| Compound | Space group | System | Theory | Remark | Result | measured |
|---|---|---|---|---|---|---|
| Nd2NiO4 | Fmmm | at 10 gigapascals | CHGNet 0.3.0 (machine-learned potential) | - | volume per atom 12.5 Å³/atom | Nd2NiO4 (Cmce) at ambient pressure: volume = 12.98 Å³/atom (diffraction) |
| HfSnO4 | P-3m1 | at 2 gigapascals | PBE | - | directionally averaged hole effective mass (harmonic mean) 1.672 m_e | - |
| K2SrNiN6O12 | Fm-3 | - | r2SCAN | - | unit-cell edge length a 10.43 Å; crystallographic density Dx 2.932 g/cm³; mean distance to the closest neighbouring atom 1.520 Å; shortest K–X distance (X in the first shell) 3.027 Å; longest K–X distance (X = first-shell neighbor) 3.027 Å | a = 10.49 Å |
| Hf3SiO8 | Immm | under biaxial strain of -2.25% in the (100) plane, other dimensions fixed | HSE06@PBE | - | calculated band gap 4.71 eV | - |
| WVO4 | Cmmm | - | PBE | - | average DOS within approximately ±0.2 eV of the Fermi level 0.425 states/eV per atom; degree of spin polarisation around EF 64.87 %; maximum atom-resolved spin moment 1.666 Bohr magnetons | - |
| SiS2 | P42/nmc | on the lattice of GeS2 | PBE+D3(BJ) | - | lowest optical phonon frequency at Γ (imaginary shown as negative) 44.29 cm-1; average electronic part of the relative permittivity 5.272; static refractive index n(0) averaged over directions 2.296 | - |
| ordered In0.6Ga0.4As0.4Sb0.6 | Cm | uniaxial strain ε = -1.5% along [100] | PBEsol | - | E_strain 1.741 meV per atom; σ_uniaxial (tensile > 0) -1.228 GPa | - |
| Pb4PtO6 | R-3c | - | PBEsol | - | calculated band gap 0.30 eV | - |
| lithium niobate | C2/m | uniaxial strain ε = +0.5% along [010] | CHGNet 0.3.0+D3(BJ) (machine-learned potential) | - | E_strain 0.124 meV per atom; σ_uniaxial (tensile > 0) 0.425 GPa | - |
| GaAl2P3 | I-4m2 | - | r2SCAN+D3(BJ) | doubtful: it includes the strain energy of another functional's geometry | ΔE vs. C222 order -0.536 meV per atom | - |
| ordered Mg0.5Zn0.5O | R-3m | - | r2SCAN | doubtful | directionally averaged hole effective mass (harmonic mean) 1.189 m_e | - |
| bilayer strontium ruthenate | I4/mmm | - | PBE | - | unit-cell edge length a 3.971 Å; cell length c 20.47 Å; crystallographic density Dx 5.934 g/cm³; mean distance to the closest neighbouring atom 2.138 Å; shortest O–X distance (X in the first shell) 1.986 Å; longest O–X distance (X = first-shell neighbor) 2.009 Å | a = 3.88, c = 20.68 Å |
| tungsten diselenide | - | free-standing 2D crystal | LDA | - | average two-dimensional elastic modulus E2D 130.2 N/m | - |
| zinc-blende aluminum phosphide | F-43m | - | PBE+D3(BJ) | - | volume per atom 20.5 Å³/atom | - |
| GeZrO4 | P-4m2 | - | PBEsol | - | calculated Eg (direct) 0.954 eV | - |
| Sc2InGaO6 | R3 | +2% biaxial strain in the (11-20) plane | HSE06+D3(BJ)-ATM | - | calculated Eg (direct) 5.385 eV | - |
| CdZn2O3 | P3m1 | - | HSE06 | - | calculated Eg (direct) 1.400 eV | - |
| HfVO4 | P21 | - | PBEsol | doubtful: it includes the strain energy of another functional's geometry | formation energy -2.96 eV atom⁻¹ | - |
| molybdenum | P63/mmc | at 6 gigapascals | LDA | - | volume per atom 15.0 Å³/atom | Mo (Im-3m) at ambient pressure: volume = 15.57 Å³/atom (diffraction) |
| Sn2GeSi | P-4m2 | at 3 GPa | PBEsol | without LO-TO splitting | highest phonon wavenumber at q = 0 (without LO–TO splitting) 353 cm-1 | - |
| WCrO4 | Immm | applied [001]–[010] shear of +1.5% | PET-OMat-S (machine-learned potential) | doubtful: it relaxed to a cell whose proportions differ from the given one's by over 8% | E_strain 0.771 meV per atom; shear stress 1.453 GPa | - |
| Al5B2P7 | Imm2 | - | PBEsol | - | average electron effective mass 0.34 m_e | - |
| C49 titanium digermanide | - | - | PBE | - | volume per atom 16.4 Å³/atom | TiGe2 (Fddd): volume = 15.97 Å³/atom (diffraction) |
| SnSi6C | Cm | - | PBEsol | - | unit-cell edge length a 12.26 Å; b 3.681 Å; cell length c 6.594 Å; crystallographic density Dx 3.386 g/cm³; mean distance to the closest neighbouring atom 2.162 Å; ∠(a, c) of the conventional cell 99.70 ° | - |
| NbWTe4 | - | free-standing 2D crystal, in-plane strain: -1.5%, biaxial | r2SCAN | - | average DOS within approximately ±0.2 eV of the Fermi level 0.566 states/eV per atom; E_strain 4.671 meV per atom; average in-plane stress (tensile positive) -1.408 N/m | - |
| SbTaP2I2 | P-6m2 | - | r2SCAN | - | average DOS within approximately ±0.2 eV of the Fermi level 0.429 states/eV per atom | - |
| ordered W0.5Mo0.5Se0.5TeS0.5 | P3m1 | (0001)-plane biaxial strain: +0.5% | r2SCAN | - | calculated band gap 0.54 eV | - |
| YSc3AlInP6 | Pmm2 | - | SevenNet-l3i5 (machine-learned potential) | without LO-TO splitting | highest phonon wavenumber at q = 0 (without LO–TO splitting) 327 cm-1 | - |
| ordered Sc0.6Al0.4N | I4/mmm | - | LDA | - | formation energy -1.90 eV atom⁻¹ | - |
| wurtzite lithium iodide | - | - | r2SCAN+D3(BJ) | - | elastic stiffness coefficient c33 27.56 GPa; elastic stiffness coefficient c44 4.96 GPa; Poisson's ratio (Hill) 0.356; aggregate compressional wave velocity VP 2.662 km/s; transverse acoustic velocity vT in polycrystalline form 1.260 km/s; elastic-constant Debye temperature TD 133.0 K | LiI (Fm-3m): Debye temperature = 200 K (from the low-temperature heat capacity); LiI (NaCl structure, Fm-3m): Poisson's ratio = 0.262 (polycrystal, 298 K, Voigt-Reuss-Hill average of single-crystal constants, from single-crystal elastic constants), longitudinal speed of sound = 2.844 km/s (polycrystal, derived from elastic constants and density, VRH average), transverse speed of sound = 1.609 km/s (polycrystal, derived from elastic constants and density, VRH average) |
| Cd3Se2Te | Cmc21 | -1% biaxial strain in the (010) plane | r2SCAN | - | calculated band gap 0.75 eV | - |
| Nb2S5 | Pbam | at 7.5 gigapascals | PET-OMat-S (machine-learned potential) | - | enthalpy with the I4/mmm phase taken as zero -594.3 meV per atom | - |